First-principles data

## Nb2Ru (I4/mmm)
rMS-RPBEl results
volume per atom: 16 A^3/atom

## Rh2Sn3Ge (Fmm2)
WC results
remark: doubtful: it includes the strain energy of another functional's geometry
E_f: -0.4 eV per atom

## Ga2AlN2As (P3m1), under 4 GPa
PET-MAD-S 1.6 (machine-learned potential) results
volume per atom: 14 A^3/atom

## CuSnF6 (P-1)
PBEsol+DMFT results
max. long-lived d moment (PM state): 0.970 μ_B
largest instantaneous d-shell magnetic moment: 0.988 μ_B

## Al3N2Sb (P3m1), cell parameters taken from Al3N2As
DFT-PBEsol results
near-Fermi-level density of states (DOS, window half-width ≈ 0.2 eV): 0.416 states/eV per atom

## AuAg2In (I4/mmm)
DFT (r2SCAN) results
E_f: -0.1 eV per atom

## LiLu2NbO6 (R3)
DFT-PBEsol results
C33: 73.70 GPa
C44: 52.29 GPa
ν_VRH: 0.201
longitudinal wave velocity of the polycrystalline aggregate: 4.447 km s⁻¹
transverse acoustic velocity v_T in polycrystalline form: 2.721 km s⁻¹
θ_D from the mean sound velocity: 385.9 K

## GaAl2BP4 (P3m1)
r²SCAN-L results
E_f: -0.4 eV per atom

## NaLi2AlF6 (R-3)
DFT-PBEsol results
G_Hill: 34.77 GPa
E_Hill: 87.45 GPa
C11: 107.8 GPa
C12: 35.65 GPa
C13: 32.50 GPa

## BeHgGeS4 (I-4)
DFT (LDA) results
computed energy gap: 1.5 eV

## SnSbSe (Pmn21)
BEEF-vdW results
E_f: -0.1 eV per atom

## zinc-blende GaN (F-43m), [111] axis strained uniaxially by +1.5%
Stillinger-Weber (force field) results
volume per atom: 12 A^3/atom
observed: unstrained GaN (P63mc): volume 11.52 Å³/atom (diffraction)

## Hf2V3Co (R-3m), [11-20] axis strained uniaxially by -1%
DFT (r2SCAN) results
remark: without LO-TO splitting
highest Γ-point phonon frequency: 329 1/cm

## K2TiTeO6 (Fm-3m)
mBEEF results
conduction-band effective mass: 0.43 m_0

## HfTiPd4Al2 (P-6m2)
hybrid DFT (HSE06) results
computed energy gap: 0.0 eV

## ScCo2Pb (Fm-3m)
DFT-PBEsol results
magnetization M: 0.3 Bohr magnetons per atom

## IrSiGe (Pmn21)
HSE12 results
frequency of the lowest Γ-point optical mode (negative values denote imaginary frequencies): 72.56 1/cm

## Ga2Al4N3As3 (Cm), [100] axis strained uniaxially by +0.8%
PET-MAD-S 1.6 (machine-learned potential) results
frequency of the lowest Γ-point optical mode (negative values denote imaginary frequencies): 53.52 1/cm

## Sc2Ti4O11 (C2/m)
hybrid DFT (HSE06) results
volume per atom: 12 A^3/atom

## RuB (I41md)
optB88-vdW results
remark: doubtful: it includes the strain energy of another functional's geometry
energy per atom referenced to the P-6m2 structure: 70.82 meV per atom

## Hg2SnGeP4 (I-4)
r²SCAN+SOC results
volume per atom: 24 A^3/atom

## LaLuAg2Cu2Zn6 (Imm2), ε_biax = +0.8% in the (010) plane
HSEsol results
volume per atom: 17 A^3/atom

## InGaPSb (P2221)
hybrid DFT (HSE06) results
maximum phonon frequency at Γ (simulation cell): 304.4 1/cm

## NaCl-type SrO, ε_biax = -2.4% in the (110) plane
DFT (r2SCAN) results
volume per atom: 17 A^3/atom
observed: unstrained SrO (Fm-3m): volume 17.01 Å³/atom (diffraction)

## Au (Fm-3m)
WC results
volume per atom: 17 A^3/atom
observed: volume 16.88 Å³/atom (293 K, diffraction)

## Ti2TaPd3Ge3 (Amm2)
DFT (r2SCAN) results
volume per atom: 16 A^3/atom

## CaAgSCl (R3m)
DFT (LDA) results
E_f: -1.5 eV per atom

## YNbO4 (P21/c)
SevenNet-0 (machine-learned potential) results
bulk modulus B: 165 GPa

## MoNiCu2 (P4mm)
DFT-PBEsol results
frequency of the lowest Γ-point optical mode (negative values denote imaginary frequencies): 136.9 1/cm

## SrCaTiPtO6 (I-4)
DFT-PBEsol results
maximum phonon frequency at Γ (simulation cell): 794.7 1/cm

## ZrNb3C2N2 (Pmmm)
DFT-PBEsol results
volume per atom: 11 A^3/atom

## RuCu2Ag (F-43m)
DFT-PBEsol results
remark: doubtful: the cell is unstable against strain in DFT
C11: 155.0 GPa
C12: 179.8 GPa
C44: 78.51 GPa